Task: estimate the PBE+D3(BJ) result for AuBiS2 [P3m1] (remark: doubtful).
Answer: lattice constant a 4.189 Å and unit-cell parameter c 6.909 Å

Task: estimate the DFT-PBE result for a 2D slab of TlGaSSe.
Answer: lattice constant a 3.892 Å, mean NN distance 2.561 Å and separation of the outermost nuclei along the surface normal 5.109 Å

Task: estimate the DFT-PBEsol result for wurtzite cadmium oxide [P63mc] (ε_biax = +2% in the (0001) plane).
Answer: lattice constant a 3.710 Å, unit-cell parameter c 5.433 Å, D_calc 6.583 g/cm3, mean NN distance 2.194 Å, shortest Cd nearest-neighbour distance 2.194 Å and d_max from Cd to its first coordination shell 2.243 Å
In the lab, unstrained CdO (cubic, Fm-3m) shows a density of 8150 kg/m³ (298 K).

Task: estimate the DFT-PBEsol result for strontium hafnate (SrHfO3) [Pm-3m] (at 20 GPa).
Answer: lattice constant a 3.971 Å, D_calc 8.329 g/cm3, mean NN distance 2.150 Å and mean distance between the hafnium site and the 6 closest atoms 1.986 Å
As measured, SrHfO3 (E2_1 (perovskite type), Pm-3m) at ambient pressure has a = 4.08 Å (listed as cubic, diffraction). As measured, SrHfO3 (perovskite) at ambient pressure has a density of 7.74 g/cm³ (from unit-cell volume).

Task: estimate the DFT-PBE result for D022 niobium trialuminide.
Answer: lattice constant a 3.850 Å, unit-cell parameter c 8.631 Å, D_calc 4.513 g/cm3 and mean NN distance 2.722 Å
In the lab, it shows a = 3.841, c = 8.641 Å. In the lab, NbAl3 (DO22, I4/mmm) shows a density of 4.5 g/cm³ (approximate).

Task: estimate the DFT-PBEsol result for YbNiSb [F-43m].
Answer: lattice constant a 6.261 Å, D_calc 9.565 g/cm3, mean NN distance 2.711 Å, shortest Ni nearest-neighbour distance 2.711 Å and d_max from Ni to its first coordination shell 2.711 Å
Experiment gives it a = 6.238 Å (diffraction).

Q: What does DFT-PBEsol give for CoPt3Cu3 [Imm2] (ε_biax = +2.25% in the (001) plane)?
A: The lattice constant a is 2.724 Å, the lattice parameter b is 3.766 Å, the unit-cell parameter c is 18.19 Å, the D_calc is 14.86 g/cm3, the mean NN distance is 2.485 Å and the shortest Co nearest-neighbour distance is 2.452 Å.

Task: estimate the DFT-PBEsol result for BaAl2SnO6 [R32] (at 5 GPa).
Answer: lattice constant a 5.307 Å, unit-cell parameter c 13.21 Å, D_calc 6.276 g/cm3, mean NN distance 1.985 Å, shortest O nearest-neighbour distance 1.843 Å and d_max from O to its first coordination shell 2.056 Å

Task: estimate the DFT-PBEsol result for ZrW2MoN4 [P2/m].
Answer: lattice constant a 4.980 Å, lattice parameter b 2.883 Å, unit-cell parameter c 5.772 Å, D_calc 12.24 g/cm3, mean NN distance 2.174 Å and lattice angle β of the conventional cell 90.02 °

Q: What does DFT-PBE give for a 2D slab of ordered MoSe0.5Te1.5?
A: The lattice constant a is 3.487 Å, the lattice parameter b is 6.034 Å, the mean NN distance is 2.638 Å, the separation of the outermost nuclei along the surface normal is 3.688 Å, the shortest Te nearest-neighbour distance is 2.720 Å and the d_max from Te to its first coordination shell is 2.736 Å.

Q: What does DFT-PBEsol give for Pb4SSe2Te [Cm]?
A: The lattice constant a is 14.39 Å, the lattice parameter b is 4.339 Å, the unit-cell parameter c is 7.503 Å, the D_calc is 8.248 g/cm3, the mean NN distance is 3.020 Å and the lattice angle β of the conventional cell is 99.92 °.

Task: estimate the DFT-PBEsol result for HfWCN [P3m1] (+1% uniaxial strain along [0001]).
Answer: lattice constant a 2.967 Å, unit-cell parameter c 5.828 Å, D_calc 14.51 g/cm3, mean NN distance 2.209 Å, shortest W nearest-neighbour distance 2.161 Å and d_max from W to its first coordination shell 2.190 Å